KAg2FeV2O8 [P-3m1] by r²SCAN+rVV10 -> volume 13.1 Å³/atom
tetragonal Ni5Si2B [No. 140] by r2SCAN -> volume 10.1 Å³/atom
hexagonal ZrRhGa [No. 189] by r2SCAN -> centre of the filled Rh d states -2.97 eV
hexagonal HfNiSn [No. 186], spin polarisation off by r2SCAN -> formation energy -0.56 eV/atom
tetragonal Co2CuBe3 [No. 123], spin polarisation off by r2SCAN -> formation energy -0.20 eV/atom
hexagonal TiOF2 [No. 187], element: K by r2SCAN -> calculated band gap once filled with K 0.00 eV
tetragonal HoPd4Au2Pb [No. 139] by vdW-DF3-opt2 (remark: 4f moments left out) -> magnetic moment 0.00 μB/atom
Ni2In-type MnFeGe [No. 194] by PBE -> formation energy -0.06 eV/atom
tetragonal Ti5Fe4Al7 [No. 99] by PBE -> formation energy -0.39 eV/atom
LiRa2IO6 [Fm-3m] by r2SCAN -> density 7.70 g/cm³, energy above competing phases -24 meV/atom, cohesive energy 4.22 eV/atom
tetragonal CsCuF4 [No. 129] by r2SCAN -> largest atomic moment 1.07 μB, magnetisation 0.00 T, lead of parallel spins over the best other order -279 meV per magnetic atom
K2MgSiS4 [I-4] by r²SCAN+rVV10 -> density 2.15 g/cm³, energy above competing phases 44 meV/atom, cohesive energy 3.96 eV/atom
monoclinic InAlSe3 [No. 9] by HSE06 -> calculated band gap 2.18 eV
hexagonal LaPd2Al3 [No. 191] by PBE -> volume 18.9 Å³/atom [measured: volume = 18.51 Å³/atom (diffraction)]
double perovskite Cs2NaScCl6 [Fm-3m] by r²SCAN+rVV10 -> volume 28.1 Å³/atom
monoclinic Zr2Ni7 [No. 12] by PBE -> formation energy -0.44 eV/atom [measured: formation enthalpy = -365.4 kJ/mol (298 K, direct synthesis calorimetry)]
trigonal Tl2SnAs2O6 [No. 164] by HSE06 -> calculated least direct gap 3.44 eV
monoclinic NiFe2O2F4 [No. 8] by a learned potential, which relaxed it where DFT didn't -> volume, as a learned potential alone relaxes it 10.74 Å³ per atom, formation energy, as a learned potential alone relaxes it -2.090 eV per atom, energy above rivals, as a learned potential alone relaxes it 96 meV per atom
monoclinic Ag2PbO2 [No. 15] by r2SCAN -> bulk modulus 48 GPa
hexagonal Y2PtSi3 [No. 191] by r2SCAN -> magnetic moment 0.00 μB/atom
cubic CsPbCl3 by an optimally tuned hybrid (PBE-based) -> tuned share of exact exchange at short range 42.4 %, spread of the Wannier function that it's tuned on 1.67 Å²
orthorhombic CeNi11Sb [No. 44] by PBE -> volume 12.9 Å³/atom
tetragonal Rb4SbBr [No. 123] by HSE06 -> calculated band gap 0.54 eV
orthorhombic CoO2H [No. 58] by r2SCAN -> calculated band gap 1.25 eV
CsLi3F4 [P4/nmm] by HSE06 -> calculated band gap 7.88 eV
tetragonal VMnAs [No. 129] by r2SCAN -> density 6.71 g/cm³, energy above competing phases -27 meV/atom, cohesive energy 4.09 eV/atom, states at Fermi level 0.40 per eV per atom
LiVO2 [P63/mmc], no spin by r2SCAN -> density 4.63 g/cm³, cohesive energy 5.57 eV/atom [measured: LiVO2 (R-3m): density = 4.4 g/cm³]
B5PSe2S2 [P3m1] by r2SCAN -> formation energy -0.33 eV/atom
monoclinic LaYCu6S8 [No. 8] by HSE06 -> calculated least direct gap 1.07 eV
cubic LiMnCoGe [No. 216] by r2SCAN -> calculated band gap 0.00 eV
monoclinic La2BrCl2 [No. 12] by HSEsol -> calculated least direct gap 0.84 eV, density 4.52 g/cm³, energy above competing phases 15 meV/atom
orthorhombic Pb2SnS4 [No. 55] by HSE06 -> calculated least direct gap 1.65 eV